DFT results

AgCu [Pmmn, no. 59]; EAM (force field); volume: 14.9 Å^3/atom
Ta$_{2}$NbHfGe$_{2}$ [Cmcm, no. 63], pressurized to 2.5 GPa; PET-MAD-S 1.6 (machine-learned potential); volume: 17.4 Å^3/atom
ordered Cd$_{0.4}$Zn$_{0.6}$O [Cm, no. 8], -2.4% uniaxial strain parallel to [100]; DFT-HSE06; volume: 13.4 Å^3/atom
cubic GeTe [Fm-3m]; SCAN; volume: 26.0 Å^3/atom; vs measured: volume 27.16 Å³/atom (diffraction)
TiN [R3m]; CHGNet 0.3.0 (machine-learned potential); volume: 9.7 Å^3/atom; vs measured: TiN (Fm-3m): volume 9.49 Å³/atom (diffraction)
BaCaGa [P4/nmm]; DFT-HSE06; volume: 36.8 Å^3/atom
Nb$_{3}$Hf [Fm$\bar{3}$m, no. 225]; PBEsol+SOC; volume: 18.2 Å^3/atom
MnIr3 [P2/m]; r2SCAN+rVV10; volume: 13.9 Å^3/atom
NiCo [R$\bar{3}$m, no. 166]; DFT-HSE06; volume: 11.8 Å^3/atom
GaAs [P4$_{2}$/mnm, no. 136]; DFT-PBEsol; volume: 24.0 Å^3/atom; vs measured: GaAs (F-43m): volume 22.59 Å³/atom (diffraction)
Ga4Al3P7 [R3m]; HISS; volume: 20.1 Å^3/atom
WNb$_{2}$Zr$_{3}$N$_{6}$ [P3m1, no. 156]; vdW-DF2; volume: 12.0 Å^3/atom
beta-cristobalite-type GeO$_{2}$ [I$\bar{4}$2d, no. 122], +3% biaxial strain parallel to (001); DFT-PBEsol; volume: 16.6 Å^3/atom; vs measured: unstrained GeO2 (P42/mnm): volume 9.26 Å³/atom (diffraction)
Zn$_{2}$La$_{3}$Ba [P4mm, no. 99]; PET-OMat-S (machine-learned potential); volume: 33.6 Å^3/atom
Zn2Sn [Fm-3m]; DFT-HSE06; volume: 22.0 Å^3/atom
Cd2ZnSeTe2 [P3m1]; DFT-r2SCAN; volume: 30.8 Å^3/atom
AlIn$_{2}$P$_{2}$As [Cm, no. 8], pressurized to 0.5 GPa; DFT-PBEsol; volume: 24.3 Å^3/atom
SiO$_{2}$ [Ibam, no. 72], -3.6% biaxial strain parallel to (010); r2SCAN+D4; volume: 11.9 Å^3/atom; vs measured: unstrained SiO2 (P3221): volume 12.56 Å³/atom (diffraction)
ZrSn2S3Se3 [P3m1], +0.5% biaxial strain in the (0001) plane; DFT (LDA); volume: 23.3 Å^3/atom
Pd$_{5}$YGe [P4/mmm, no. 123]; PET-OMAD-S (machine-learned potential); volume: 16.4 Å^3/atom
Mg3Se2Te [Imm2]; SevenNet-0 (machine-learned potential); volume: 29.1 Å^3/atom
Cu$_{4}$AgCa [F$\bar{4}$3m, no. 216]; PET-MAD-S 1.6 (machine-learned potential); volume: 14.9 Å^3/atom
AlPdPtMg [F$\bar{4}$3m, no. 216]; r2SCAN+SOC; volume: 14.8 Å^3/atom
Na2CdGeSe3S [Cm]; vdW-DF3-opt1; volume: 23.0 Å^3/atom